PBE predicts that the (010) surface of M'-yttrium tantalate (space group P2/c) (16.3-Å-thick slab) (remark: doubtful: it includes the strain energy of another functional's geometry) has a γ_surf of 0.6 J/m2.
PBE predicts that the (0001) surface of Li2MnO2 (space group P-3m1) (15.7 Å film) has a CBM depth below vacuum of 1.3 eV.
PBE predicts that a neutral nitrogen vacancy (site 1 of 4) in GeSi2N4 (space group Cc) (supercell size: 28 atoms) has a mean outward NN displacement Δr around the defect of -0.060 Å and a greatest distance moved by any host atom of 0.283 Å.
HSE06 predicts that a (010) film of Y3Sc2InN6 (about 7 Å thick ({110} on the underlying tetragonal axes)) has a calculated energy band gap of 1.9 eV.
r2SCAN predicts that neutral lithium in an interstitial position in Ga2Sc2SiO8 (space group C2/m) (supercell size: 39 atoms) (remark: doubtful) has a cell spin magnetic moment of 0.346 Bohr magnetons and a highest spin moment of any atom of 0.047 Bohr magnetons.
LDA gives the (10-10) surface of 4H-silicon carbide (space group P63mc) (film thickness: 5.3 Å, termination: H) a valence band maximum below the vacuum level of 5.2 eV.
PBE predicts that TiCoSi (space group Pnma) has an average DOS within approximately ±0.4 eV of the Fermi level of 0.758 states/eV per atom.
PBE predicts that NiAl2 (space group C2/c) has a mean Al–neighbor distance (12 nearest neighbors) of 2.679 Å and a mean Ni–neighbor distance (12 nearest neighbors) of 2.673 Å.
PBE predicts that the (11-20) surface of AgCuAl3 (space group P3m1) (8.4 Å film) has an average DOS within approximately ±0.2 eV of the Fermi level of 0.336 states/eV per atom.
PET-OMat-S+D3(BJ) (machine-learned potential) gives ordered In0.4Ga0.2Al0.4N (space group Cm) a v_L (polycrystal) of 7.033 km s⁻¹, a transverse sound velocity v_t of the polycrystalline aggregate of 3.960 km s⁻¹ and a Debye temperature Θ_D from the average sound velocity of 564.8 K.
r2SCAN+D3(BJ) gives a substitutional bromine impurity at the tellurium site (site 2 of 3) in ordered PtTe1.75S0.25 (space group P3) (substitution level 1/21) a lattice constant a of 7.942 Å, a cell parameter along the c axis of 5.311 Å, a doped-site bond distance d_avg, averaged over the 3 nearest neighbours of 2.747 Å and a volume change per atom of 0.182 %.
HSE06 predicts that a sheet of MoSeTe has a calculated energy band gap of 1.9 eV.
PBE predicts that WNbSe3Te (space group P3m1) (remark: doubtful: it includes the strain energy of another functional's geometry) has a formation enthalpy of -0.6 eV atom⁻¹.
r2SCAN predicts that the (110) surface of orthorhombic tridymite (silica) (space group C2221) (13.2-Å-thick slab) has a calculated E_g (direct) of 2.108 eV. As measured, bulk SiO2 (P42/mnm) has an optical gap of 8.75 eV (single crystal, 290 K, optical absorption threshold).
r2SCAN gives Br substituting for O in MnIn2O4 (space group I41/amd) (1 in 16) a lattice constant a of 6.492 Å, a cell parameter along the c axis of 9.180 Å, a doped-site bond distance d_avg, averaged over the 4 nearest neighbours of 2.697 Å and a volume change per atom of 5.053 %.
PBEsol+D3 gives a sheet of BiSb3S3Te3 (space group Cm) (1-layer) (remark: doubtful) a valence band maximum below the vacuum level of 5.2 eV.